DFT results

Within optB88-vdW, an isolated sheet of monoclinic HfZrTaS<sub>6</sub> (space group No. 8) (2 layers) is found to have a density of states within about 0.2 eV of the Fermi energy of 0.317 states/eV per atom. Within DFT-PBE, the (101) face of tetragonal Ta<sub>2</sub>Si (space group No. 140) (3.9 Å film) is found to have a density of states within about 0.2 eV of the Fermi energy of 0.833 states/eV per atom. Within revPBE, the (111) surface of AuSn2 (space group Fm-3m) (15.4 Å film) (remark: doubtful) is found to have a density of states within about 0.2 eV of the Fermi energy of 0.543 states/eV per atom. Within DFT-PBE, an isolated sheet of monoclinic TiSbSe<sub>2</sub>Te<sub>2</sub> (space group No. 6) (1 layer) is found to have a density of states within about 0.2 eV of the Fermi energy of 0.350 states/eV per atom. monoclinic SnMoS<sub>4</sub> (space group No. 8) was studied in optB88-vdW, where its density of states within about 0.2 eV of the Fermi energy equals 0.336 states/eV per atom. The (11-20) surface of CaMn2PAs (space group P3m1) (3.7 Å film) was studied in DFT (r2SCAN), where its density of states within about 0.2 eV of the Fermi energy equals 0.563 states/eV per atom, its near-E<sub>F</sub> spin polarization equals -49.50 % and its highest spin moment of any atom equals 3.083 μB. The (110) surface of Ti2GeSi3 (space group C2221) (11.9 Å film) was studied in DFT-PBE, where its density of states within about 0.2 eV of the Fermi energy equals 0.568 states/eV per atom. Within RPBE, trigonal Zr<sub>3</sub>CN<sub>2</sub> (space group No. 164) is found to have a density of states within about 0.2 eV of the Fermi energy of 0.298 states/eV per atom. Within DFT-PBEsol, the (100) face of orthorhombic ordered Hf<sub>0.5</sub>Zr<sub>0.5</sub>N (space group No. 59) (9.4 Å film) is found to have a density of states within about 0.2 eV of the Fermi energy of 0.519 states/eV per atom. fcc Ni was studied in LDA (VWN), where its density of states within about 0.2 eV of the Fermi energy equals 1.780 states/eV per atom, its mean Fermi speed equals 2.717 10⁵ m/s, its near-E<sub>F</sub> spin polarization equals -79.82 % and its highest spin moment of any atom equals 0.639 μB. When Ni (Fm-3m) is measured, the ordered moment is 0.62 μB (for Ni, neutron scattering). Within DFT-PBE, the (10-10) face of trigonal Pt<sub>2</sub>CuAl<sub>6</sub> (space group No. 164) (14.3 Å film) is found to have a density of states within about 0.2 eV of the Fermi energy of 0.410 states/eV per atom. A film with its surfaces parallel to the (110) planes of Ni<sub>2</sub>HgSi (about 8 Å thick (on the ordered crystal's own axes), with Mg for the outermost Hg) was studied in DFT-PBE (remark: doubtful), where its density of states within about 0.2 eV of the Fermi energy equals 0.416 states/eV per atom. Within revPBE, a (111) film of Al (about 12 Å thick) (remark: doubtful: the k-mesh, or the interpolation on it, may be too coarse) is found to have a density of states within about 0.2 eV of the Fermi energy of 0.478 states/eV per atom. tetragonal Fe<sub>2</sub>CoNi (space group No. 139) was studied in DFT-PBE, where its density of states within about 0.2 eV of the Fermi energy equals 1.003 states/eV per atom, its mean Fermi speed equals 2.930 10⁵ m/s, its near-E<sub>F</sub> spin polarization equals -68.40 % and its highest spin moment of any atom equals 2.693 μB. Within DFT (LDA), the (100) face of orthorhombic VMoCo<sub>2</sub>Si<sub>2</sub> (space group No. 31) (3.5 Å film) is found to have a density of states within about 0.2 eV of the Fermi energy of 1.220 states/eV per atom. The (11-20) face of rhombohedral RhPt (space group No. 166) (9.5 Å film) was studied in DFT-PBEsol, where its density of states within about 0.2 eV of the Fermi energy equals 1.790 states/eV per atom. Within DFT (LDA), B2 NiAl (space group No. 221) is found to have a density of states within about 0.2 eV of the Fermi energy of 0.390 states/eV per atom and a mean Fermi speed of 7.717 10⁵ m/s. Within DFT-PBEsol, the (010) surface of TaNbB2 (space group Amm2) (8.2 Å film) is found to have a density of states within about 0.2 eV of the Fermi energy of 0.591 states/eV per atom. Within PW91, the (100) surface of γ-TiCu (space group P4/nmm) (9.4 Å film) is found to have a density of states within about 0.2 eV of the Fermi energy of 0.851 states/eV per atom. Within BLYP, rhombohedral CuNiSeTe (space group No. 160) is found to have a density of states within about 0.2 eV of the Fermi energy of 0.573 states/eV per atom and a mean Fermi speed of 5.336 10⁵ m/s. The (010) face of orthorhombic InSb (space group No. 59) (17.5 Å film) was studied in DFT-PBEsol, where its density of states within about 0.2 eV of the Fermi energy equals 0.455 states/eV per atom. A film with its surfaces parallel to the (100) planes of BiAs (about 11 Å thick) was studied in PBE+D3(BJ), where its density of states within about 0.2 eV of the Fermi energy equals 0.141 states/eV per atom. Within rev-vdW-DF2, the (110) face of CaF2-type CoSi<sub>2</sub> (9.4 Å film) is found to have a density of states within about 0.2 eV of the Fermi energy of 0.532 states/eV per atom. The (100) face of orthorhombic Cu<sub>3</sub>Al (space group No. 59) (4.2 Å film) was studied in DFT (LDA), where its density of states within about 0.2 eV of the Fermi energy equals 0.420 states/eV per atom. The (110) face of cubic Ru<sub>2</sub>FeSn (space group No. 225) (8.7 Å film) was studied in DFT-PBEsol, where its density of states within about 0.2 eV of the Fermi energy equals 1.037 states/eV per atom, its near-E<sub>F</sub> spin polarization equals 24.98 % and its highest spin moment of any atom equals 2.887 μB. Within DFT-PBE, a film with its surfaces parallel to the (001) planes of MoFe<sub>2</sub>B<sub>4</sub> (about 12 Å thick) is found to have a density of states within about 0.2 eV of the Fermi energy of 0.486 states/eV per atom, a near-E<sub>F</sub> spin polarization of -47.32 % and a highest spin moment of any atom of 1.663 μB. Within PBE+D4, monoclinic SrCu<sub>2</sub>N<sub>2</sub> (space group No. 10) is found to have a density of states within about 0.2 eV of the Fermi energy of 0.690 states/eV per atom. The (010) face of orthorhombic ordered Ta<sub>0.5</sub>Nb<sub>0.5</sub>P (space group No. 25) (11.6 Å film) was studied in DFT-PBEsol, where its density of states within about 0.2 eV of the Fermi energy equals 0.479 states/eV per atom. The (001) face of rock-salt TiN (space group No. 225) (12.7 Å film) was studied in PW91, where its density of states within about 0.2 eV of the Fermi energy equals 0.375 states/eV per atom. Within DFT-PBEsol, the (001) face of tetragonal TiRu<sub>2</sub> (space group No. 141) (17.6 Å film) is found to have a density of states within about 0.2 eV of the Fermi energy of 1.240 states/eV per atom. Within DFT-PBE, the (101) face of tetragonal SrCo<sub>2</sub>As<sub>2</sub> (space group No. 139) (11.1 Å film) is found to have a density of states within about 0.2 eV of the Fermi energy of 0.833 states/eV per atom. The (10-10) face of anti-NiAs-type NbN (7.7 Å film) was studied in DFT-PBEsol, where its density of states within about 0.2 eV of the Fermi energy equals 0.489 states/eV per atom.